SnHgSeTe (P63mc) by r2SCAN+rVV10 -> density 6.636 g/cm³, mean distance to the nearest neighbour 2.751 Å, lattice constant a 4.256 Å, lattice constant c 16.77 Å, mean distance from the Hg site to its 3 nearest neighbours 2.613 Å
RbLi2ScSb2 (P-3m1) by r2SCAN -> mean lattice thermal conductivity at 300 K 0.952 W/(m K), lattice thermal conductivity across the c axis at 300 K 1.156 W/(m K), lattice thermal conductivity along the c axis at 300 K 0.545 W/(m K), mean lattice thermal conductivity at 300 K with a single isotope of each element 0.969 W/(m K)
TiMo7 (P4/mmm) by PET-OMat-S (machine-learned potential) -> formation energy -0.09 eV/atom
WSnO<sub>4</sub> (Pnna), biaxial ε<sub>∥</sub> = +1.5%, (001) plane by PET-OMat-S (machine-learned potential) -> volume 14.5 Å³/atom; vs observed: unstrained WSnO4 (Pnna): volume = 13.65 Å³/atom (diffraction)